niobium monophosphide in I4₁md, +0.75% biaxial strain in the (100) plane
functional: PET-MAD-S 1.6 (machine-learned potential)
softest optical mode frequency at q = 0 (negative if unstable): 173.6 cm⁻¹

Ag₃Au₂Zn₃ in P4mm
functional: PET-MAD-S 1.6 (machine-learned potential)
softest optical mode frequency at q = 0 (negative if unstable): 60.24 cm⁻¹

CdTe₂Zn in P3m1
functional: DFT (PBE)
softest optical mode frequency at q = 0 (negative if unstable): 31.55 cm⁻¹

rutile GeO2 in P42/mnm, +1.6% uniaxial strain along [100]
functional: DFT (PBEsol)
softest optical mode frequency at q = 0 (negative if unstable): 156.5 cm⁻¹
average ε∞: 4.424
directionally averaged long-wavelength refractive index: 2.103
experiment: unstrained GeO2 (P42/mnm): electronic permittivity = 4.1 (in the basal plane); unstrained GeO2 (tetragonal, rutile, P42/mnm): refractive index = 2.05

Mo₂Pt₃ in P3̄m1
functional: MACE-MPA-0 (machine-learned potential)
softest optical mode frequency at q = 0 (negative if unstable): -78.09 cm⁻¹

In₄PSb₃ in Cm
functional: PET-OMAD-S (machine-learned potential)
softest optical mode frequency at q = 0 (negative if unstable): 29.12 cm⁻¹

N₂ScY in P4/mmm
functional: DFT-LDA
softest optical mode frequency at q = 0 (negative if unstable): -122.6 cm⁻¹

NiRuSi in F4̄3m
functional: SevenNet-l3i5 (machine-learned potential)
softest optical mode frequency at q = 0 (negative if unstable): 233.6 cm⁻¹

HgMgSeTe in R3m
functional: DFT (PBEsol)
softest optical mode frequency at q = 0 (negative if unstable): 29.77 cm⁻¹

Hg₄MgS₅ in I4̄m2
functional: PET-OMat-S (machine-learned potential)
softest optical mode frequency at q = 0 (negative if unstable): 26.34 cm⁻¹

ThSi in P63/mmc, +3% uniaxial strain along [0001], other dimensions held
functional: DFT (r2SCAN)
softest optical mode frequency at q = 0 (negative if unstable): -35.73 cm⁻¹

BGaP₂ in P4̄m2
functional: DFT (PBE)
softest optical mode frequency at q = 0 (negative if unstable): 167.8 cm⁻¹

BiLiMg in P4/nmm
functional: PET-OMat-S (machine-learned potential)
softest optical mode frequency at q = 0 (negative if unstable): 38.33 cm⁻¹

CHf₄N₇Ti₄ in Amm2
functional: MACE-MPA-0 (machine-learned potential)
softest optical mode frequency at q = 0 (negative if unstable): 107.4 cm⁻¹

NaNbS₂ in P6₃/mmc, -1.2% biaxial strain in the (10-10) plane
functional: DFT (PBE)
softest optical mode frequency at q = 0 (negative if unstable): 55.15 cm⁻¹

BeGeN₂ in P6̄m2
functional: DFT-LDA
remark: doubtful
softest optical mode frequency at q = 0 (negative if unstable): -397.7 cm⁻¹